Simulation summary

- WIr2Ni [I4/mmm, #139]: vdW-DF2 V/N 15.1 Å^3/atom
- HfSnS2Se2 [Cm, #8], -4.5% strain applied along the [001] axis: r2SCAN+D3(BJ)-ATM V/N 24.2 Å^3/atom
- Ga4Al2N3P3 [P3m1, #156]: DFT (PBEsol) V/N 15.1 Å^3/atom
- CsAlMo2O8 (caesium aluminium molybdate) [P-3m1, #164]: PET-MAD-S 1.6 (machine-learned potential) V/N 18.0 Å^3/atom; vs experiment: volume = 17.87 Å³/atom (diffraction)
- NiMoF6 [R-3, #148]: DFT-LDA (remark: doubtful: it relaxed to a cell whose proportions differ from the given one's by over 8%) V/N 11.0 Å^3/atom
- Ba2TiTaO6 [Fm-3m, #225]: HSE06 hybrid DFT V/N 13.1 Å^3/atom
- Au2HgSiTe4 [I-42m, #121]: HISS V/N 30.3 Å^3/atom
- Zr4Se3S5 [Cm, #8]: rVV10 V/N 24.6 Å^3/atom
- La3Y3Bi3TeSe2 [Cm, #8]: r2SCAN+D3(BJ)-ATM V/N 30.6 Å^3/atom
- wurtzite zinc telluride [P63mc, #186], (11-20) plane strained biaxially by +3%: bond-order (force field) V/N 28.3 Å^3/atom; vs experiment: unstrained ZnTe (P63mc): volume = 27.59 Å³/atom (diffraction)
- HfNbInAl [P4mm, #99]: r2SCAN meta-GGA V/N 19.0 Å^3/atom
- CaLa2Ni2 [P2/m]: DFT (PBEsol) V/N 25.4 Å^3/atom
- HfZrRu2Sb2 [P-4m2, #115]: PET-OMAD-S (machine-learned potential) V/N 20.4 Å^3/atom
- Fe4SiGe3 [Im-3m]: TPSS V/N 11.4 Å^3/atom
- Ba2AlTaO6 [Fm-3m], at 10 GPa: DFT (PBEsol) V/N 11.9 Å^3/atom
- Fr2ZnH4 [I4/mmm]: r2SCAN meta-GGA V/N 19.6 Å^3/atom
- Na2ThAs2 [P-3m1, #164], (11-20) plane strained biaxially by +2.4%: r2SCAN meta-GGA V/N 27.3 Å^3/atom
- YCu2Si2 [I4/mmm]: PET-OMat-S (machine-learned potential) V/N 15.8 Å^3/atom
- Ni2Al [I4/mcm, #140], P = 8 GPa: r2SCAN meta-GGA V/N 11.4 Å^3/atom
- SrZn5 [P6/mmm]: r2SCAN+rVV10+SOC V/N 17.9 Å^3/atom; vs experiment: SrZn5 (Pnma): volume = 19.59 Å³/atom (diffraction)
- cristobalite-type aluminium orthophosphate [I-4, #82], +2.25% strain applied along the [100] axis: N12-SX V/N 17.2 Å^3/atom; vs experiment: unstrained AlPO4 (P3121): volume = 12.86 Å³/atom (diffraction)
- wurtzite zinc monoxide, (10-10) plane strained biaxially by -3%: DFT (PBEsol) V/N 11.5 Å^3/atom; vs experiment: unstrained ZnO (P63mc): volume = 11.80 Å³/atom (diffraction)
- Fr2SbIBr4 [I4mm]: LDA+SOC V/N 39.3 Å^3/atom
- La4Hf [R-3m, #166], P = 2 GPa: HSE06 hybrid DFT V/N 32.0 Å^3/atom
- Sn7SSe5Te [R3m, #160]: DFT (PBEsol) V/N 26.5 Å^3/atom
- stannite-type Cu2HgSnTe4, (001) plane strained biaxially by +2.25%: SOGGA V/N 29.5 Å^3/atom
- TaSnSe2 [P-6m2]: r2SCAN meta-GGA V/N 23.7 Å^3/atom
- Mg5S3SeTe [Imm2, #44], P = 0.5 GPa: PET-OMAD-S (machine-learned potential) V/N 24.9 Å^3/atom
- HfTi2Cu2NiAl3 [Amm2]: HSE06 hybrid DFT V/N 15.0 Å^3/atom
- MoPt3 [Pmmm, #47]: PET-OMat-S (machine-learned potential) V/N 15.4 Å^3/atom
- NbPtGa [F-43m, #216]: MS-PBEl V/N 18.1 Å^3/atom
- KCl2 [I4/mmm, #139]: r2SCAN+D4 V/N 31.5 Å^3/atom